Calculations on Ca2BiMnTe4 [Imma] with r2SCAN yield a volume of 31.3 Å³/atom.
With HSE06, we obtain for PbLa2Ti4O12 [Amm2, no. 38] a volume of 12.4 Å³/atom.
With r2SCAN, we obtain for Ta3W2B12 [R-3m, no. 166] a volume of 8.8 Å³/atom.
Calculations on K2HfReO6 [R-3m] with r²SCAN+rVV10 yield a volume of 14.2 Å³/atom.
With r²SCAN+rVV10, we obtain for Ba11InSb2As7 [Iba2, no. 45] a volume of 34.8 Å³/atom.
Calculations on AgMgGaSe3 [Cm] with r²SCAN+rVV10 yield a volume of 25.1 Å³/atom.
Calculations on NbV2 [Fd-3m, no. 227] with PBEsol yield a volume of 14.7 Å³/atom.
With r2SCAN, we obtain for HfTa3N4 [P-6m2, no. 187] a volume of 11.0 Å³/atom.
With revTPSS, we obtain for Sc3Ru4In [Im-3m, no. 229] a volume of 16.0 Å³/atom.
When Cs2S (Pnma) is measured, the volume is 39.93 Å³/atom (diffraction). Calculations on Cs2S [P-3m1] with HSE06+D3 yield a volume of 42.4 Å³/atom.
Calculations on In6Ga [Pbcm, no. 57] with r2SCAN yield a volume of 25.8 Å³/atom.
With r²SCAN+U, we obtain for Cu3Ti2Ta2O12 [Pn-3, no. 201] a volume of 10.8 Å³/atom.
Calculations on Cd5OS4 [I-4m2, no. 119] with r2SCAN yield a volume of 23.1 Å³/atom.
Calculations on Mg6B2N [P-3m1, no. 164] with r2SCAN yield a volume of 15.6 Å³/atom.
With HSE06, we obtain for ZnTaNbO6 [P42nm, no. 102] a volume of 11.5 Å³/atom.
Calculations on NiCo2O4 [Imma, no. 74] with r2SCAN yield a volume of 9.4 Å³/atom.
Calculations on AuScS2 [R-3m, no. 166] with r²SCANh yield a volume of 22.7 Å³/atom.
Calculations on YSbS3 [Pnma, no. 62] with r2SCAN yield a volume of 23.5 Å³/atom.
Calculations on Ba3AgHgSb3 [P-6, no. 174] with r2SCAN yield a volume of 36.0 Å³/atom.
In experiments on InGaO3 (P63/mmc), the volume is 11.42 Å³/atom (diffraction). With r2SCAN, we obtain for monoclinic InGaO3 [C2/m, no. 12] a volume of 12.4 Å³/atom.
Calculations on LiPdCrO4 [Imma, no. 74] with r²SCAN+U yield a volume of 10.5 Å³/atom.
Calculations on FeWO3N [P-1, no. 2] with r²SCAN+U yield a volume of 10.8 Å³/atom.
Calculations on MnZrSe2 [P-6m2] with revTPSS yield a volume of 19.4 Å³/atom.
When Er2Au2Sn (P42/mnm) is measured, the volume is 22.39 Å³/atom (diffraction). With r2SCAN, we obtain for Er2Au2Sn [P42/mnm, no. 136] a volume of 22.5 Å³/atom.